First-principles data

## BaSr2Zr3O9 (P-3m1)
rigid-ion Morse (force field) results
mean atomic volume: 14.5 Å³ per atom

## Cd3Al2SnO8 (Cm)
r2SCAN+D3(BJ) results
remark: doubtful
hole effective mass (harmonic mean over directions): 4.218 mₑ

## BiSbTe3, free-standing 2D crystal
PBEsol results
lowest q = 0 optical phonon frequency ν_opt (minus sign if imaginary): 42.81 cm-1

## RuSi2 (Fm-3m)
PBEsol results
density of states at the Fermi energy: 0.854 states/eV per atom

## Ta4NiAl11 (C222)
LDA results
a-axis length: 5.322 Å
lattice constant b: 8.483 Å
c lattice constant: 10.66 Å
volumetric mass density: 7.450 g/cc
avg. NN distance rNN: 2.627 Å

## Mg2SnGeO6 (R3), external pressure of 2 GPa
revPBE+D3(BJ) results
remark: doubtful: the cell isn't fully relaxed
mean atomic volume: 10.6 Å³ per atom

## zirconium germanate (ZrGeO4) (I-4m2)
r2SCAN+rVV10 results
θD from the mean sound velocity: 493.6 K

## SnGe2N4 (Imma), (001) plane strained biaxially by +2%, remaining dimensions unchanged
PBEsol results
conduction-band effective mass: 0.12 mₑ

## ordered W0.4Mo0.6N (P-6m2), ε_biax = +1.6% in the (0001) plane
PBEsol results
average in-plane normal stress (+ tensile, − compressive): 10.29 GPa

## PdCo2Si6 (P-3m1), -1.5% biaxial strain in the (10-10) plane
LDA results
electronic density of states near the Fermi level (within about 0.2 eV): 0.273 states/eV per atom
energy relative to the unstrained structure: 3.983 meV per atom
average in-plane normal stress (+ tensile, − compressive): -2.679 GPa

## SnZr3Ge4 (P3m1)
PET-MAD-S 1.6 (machine-learned potential) results
lowest q = 0 optical phonon frequency ν_opt (minus sign if imaginary): -53.16 cm-1

## Na2TaNbO6 (R3), +1% axial strain along [0001] at fixed cross-section
HSE06@PBE results
calculated energy gap: 4.59 eV

## spinel MgRh2O4
LDA results
mean atomic volume: 10.8 Å³ per atom
observed: volume 11.08 Å³/atom (diffraction)

## NbWMo2Se8 (P-6m2), -1.5% axial strain in the [1-100] direction
r2SCAN+rVV10 results
electronic density of states near the Fermi level (within about 0.4 eV): 0.228 states/eV per atom

## YScGaN3 (P3m1)
LDA results
calculated minimum direct band gap: 1.749 eV

## Sc2GaAlO6 (Cm), -2% axial strain in the [010] direction
MACE-MPA-0 (machine-learned potential) results
mean atomic volume: 11.2 Å³ per atom

## 1T-PtS2 (P-3m1), -3.6% biaxial strain in the (0001) plane, other dimensions held
rev-vdW-DF2 results
lowest q = 0 optical phonon frequency ν_opt (minus sign if imaginary): 302.4 cm-1

## Hf5SiN8 (I-4)
HSE06@PBE results
calculated energy gap: 2.71 eV

## θ-Al2O3 (C2/m), +1.6% uniaxial strain along [010]
LDA results
a-axis length: 11.63 Å
lattice constant b: 2.946 Å
c lattice constant: 5.601 Å
volumetric mass density: 3.642 g/cc
avg. NN distance rNN: 1.781 Å
distance from oxygen to the closest atom in its first coordination shell: 1.753 Å
observed: Al2O3 (C2/m): a = 11.86, c = 5.63 Å (powder, X-ray diffraction, on the paper's own axes); unstrained Al2O3 (θ, C2/m): density 3600 kg/m³, or 3.6 g/cm³ (approximate value)

## RbPbFeF5 (Imma)
r2SCAN results
largest on-site spin moment: 4.100 μB

## YNbO4 (P21), -1.6% biaxial strain in the (100) plane
HSE06@PBE results
calculated minimum direct band gap: 4.691 eV
observed: unstrained YNbO4 (monoclinic fergusonite, C2/c): band gap 4.55 eV (powder, UV-vis diffuse reflectance)

## Zn2HgS3 (P3m1)
MACE-MPA-0 (machine-learned potential) results
Hill shear modulus: 23.01 GPa
Young's modulus E in the Hill approximation: 61.19 GPa
elastic constant C11: 93.35 GPa
elastic constant C12: 39.84 GPa
elastic constant C13: 39.35 GPa
elastic constant C33: 119.0 GPa

## B2 CoHf
PBEsol results
remark: not the ground state
mean atomic volume: 15.1 Å³ per atom
observed: volume 15.84 Å³/atom (diffraction)

## gold (Au), ε_biax = -2.25% in the (001) plane
PBE+D3(BJ) results
mean atomic volume: 17.1 Å³ per atom
observed: unstrained Au (Fm-3m): volume 16.96 Å³/atom (diffraction)

## GeSiCSn (Pmm2), at 3 GPa
PBEsol results
longest C–neighbour distance in the first coordination sphere: 1.888 Å
relative volume variation: -2.906 %

## HfPtS4 (P2/m)
HSE06@PBE results
calculated energy gap: 1.29 eV

## fergusonite LaNbO4 (C2/c), +1% biaxial strain in the (010) plane, other dimensions held
MACE-MPA-0 (machine-learned potential) results
energy relative to the unstrained structure: 2.446 meV per atom
average in-plane normal stress (+ tensile, − compressive): 2.646 GPa

## CaAgAs (P6_3/mmc), lattice parameters set to CaAuAs values
HSE06 results
calculated energy gap: 0.43 eV

## manganese monosilicide (MnSi) (P6_3/mmc)
PBEsol results
magnetic moment per atom: 1.19 μB per atom
observed: MnSi (P213): saturation moment per atom 0.2 μB (below Curie temperature)

## MnSnBi (Fmmm)
PBE results
formation energy: 0.12 eV/atom

## WTa3Se2Te6 (P3m1)
rev-vdW-DF2 results
formation energy: -0.35 eV/atom

## ordered Ga0.5Al0.5Sb (P3m1), (11-20) plane strained biaxially by +2%, remaining dimensions unchanged
MACE-MPA-0 (machine-learned potential) results
lowest q = 0 optical phonon frequency ν_opt (minus sign if imaginary): 52.31 cm-1